DFT results

1. BaLaNi2As2 (P-3m1), Sn substituting for As, 1 in 8: r²SCAN lattice constant a 4.173 Å, lattice constant c 9.059 Å, mean distance from the doped site to its 3 nearest neighbours 2.566 Å, change in volume per atom 2.379 %
2. intermetallic WMo2Co2(1 1 0) surface (I4mm), film thickness 8.8 Å: HSE12 net moment 0.53 μB/atom
3. Mg14ZrNi (P-6m2), neutral Mg vacancy (next to 12 Mg), 32-atom cell, from the pure elements: PET-MAD-S 1.6 (machine-learned potential) defect formation energy 0.77 eV
4. intermetallic TiCoAl2(11-20) surface (R-3m), film thickness 8.3 Å: EAM (force field) surface energy 1.29 J/m2
5. zirconium palladium arsenide (ZrPdAs) (P31m), neutral Pd on the Zr site (Pd(Zr)), periodic cell with 27 atoms: HSE06 density of states within about 0.4 eV of the Fermi level 0.374 states/eV per atom
6. LuRhSn (P-62m), (10-10) surface, 13.0 Å film: r²SCAN mean distance to the nearest neighbour 2.756 Å, distance between the film's outermost nuclei 11.32 Å, shortest distance between two atoms 2.684 Å
7. zinc molybdenum oxide, atomically thin sheet: r²SCAN electron affinity 4.60 eV
8. GaSeF (Pnnm), atomically thin sheet, 1-layer: GW (G0W0@r2SCAN) calculated band gap 5.62 eV
9. LaSeO3F (P2_1/m): PBEsol (remark: without LO-TO splitting) top optical phonon 820 cm-1
10. In3Ga3B2As8 (Pm), Al substituting for In (site 2 of 3), 1 in 6: HSE06 calculated widest gap near the Fermi level 0.597 eV, calculated gap between filled and empty levels 0.597 eV
11. intermetallic Sr3Cu4Al2 (C2/m), Y atom occupying a Sr lattice site (Y(Sr)) (15-fold site), 1 out of 9: PBEsol substitution energy -0.38 eV
12. barium strontium nickel oxide (Ba3SrNi2O8) (Amm2): HSE06 largest spin moment on one atom 0.055 μB
13. intermetallic CoNiAl6 (P-6m2): r²SCAN lattice constant a 4.133 Å, lattice constant c 7.506 Å
14. MnP-type platinum monogermanide: MACE-MPA-0 (machine-learned potential) volume 16.8 Å³/atom; vs measured: volume 16.14 Å³/atom (diffraction)
15. Cs2HfBrCl4I (I4mm): LDA hole mass (harmonic mean over directions) 1.009 m_e
16. BaCdO2 (Pnma), (001) surface, 6.0 Å film: PBEsol electron affinity 3.58 eV
17. silver(I) dicyanamide (Pnma), Mo atom occupying an Ag lattice site (Mo(Ag)), 1 out of 8: HSE06 (remark: doubtful: differences from other cells or methods may come from unequal k-meshes, smearings or other settings) largest spin moment on one atom 2.520 μB
18. BaMnGa3 (P4/mmm), Al substituting for Ga, 1 in 18: HSE06 (remark: doubtful) net spin moment of the cell 0.247 μB, largest spin moment on one atom 3.165 μB
19. ZrSnTe4 (Imma), (110) surface, 8.4 Å film: PBEsol work function 5.25 eV
20. rutile germanium oxide(1 0 0) surface, film thickness 4.4 Å: rigid-ion Morse (force field) surface energy 2.05 J/m2
21. intermetallic Y3Ru3Zn8 (C2/m), neutral missing Y atom (v(Y)) (12-fold site), 28-site supercell, all Δμ = 0 relative to the elemental phases: optB88-vdW (remark: doubtful: it includes the strain energy of another functional's geometry) defect formation energy 2.84 eV
22. Mn3Ir (Pm-3m), (111) surface, 8.2 Å film: r²SCAN (remark: doubtful) work function 4.06 eV
23. Ti2Rh2Ni2GaAl (P-4m2): HSE06 density of states within about 0.4 eV of the Fermi level 0.606 states/eV per atom
24. NbIr, (001) film, about 10 Å thick, with Ta for the outermost Nb: vdW-DF calculated band gap 0.00 eV